## Cu2CaO2 (space group I41/amd), -1% biaxial strain parallel to (001)
PET-OMat-S+D3(BJ) (machine-learned potential) results
strain energy: 0.866 meV per atom
average in-plane normal stress (+ tensile, − compressive): -1.127 GPa

## Ni3Co3Mn2 (space group Pmm2)
DFT-PBEsol results
cell parameter a: 3.460 Å
b: 4.902 Å
unit cell dimension c: 4.907 Å
theoretical density: 9.234 g/cm^3
mean distance to the closest neighbouring atom: 2.424 Å

## BiNaS2 (space group R-3m), +1.5% biaxial strain parallel to (0001)
revPBE results
computed energy gap: 1.45 eV
expt.: BiNaS2 (alloy, Fm-3m): band gap = 1.4 eV (nanostructure, optical absorption)

## BiCs3SbBr9 (space group P3m1), uniaxial strain ∥ [1-100]: -2.4%
PET-OMAD-S (machine-learned potential) results
strain energy: 0.955 meV per atom
uniaxial normal stress (compression negative): -0.358 GPa